Simulation summary

formula; space group; method; average volume per atom [A^3/atom]; experimental value
RbLiSnSe2; C2/m; r2SCAN+rVV10; 28.9; -
Ca3MgAg4; P4/mmm; r²SCAN; 23.4; -
LaScGa6; P4/mmm; r²SCAN; 19.5; -
BiSb3; Pmm2; r2SCAN+rVV10; 31.9; -
oxonium hydrogen sulfate; P212121; r2SCAN+rVV10; 8.7; (H3O)HSO4 (P21/c): volume 9.63 Å³/atom (160 K, diffraction)
YMgIn; P63/mmc; r²SCAN; 25.0; -
Y11Rh4Zn9; Cmmm; r²SCAN; 21.5; -
Y3Zn2Ga9; Immm; r²SCAN; 18.4; -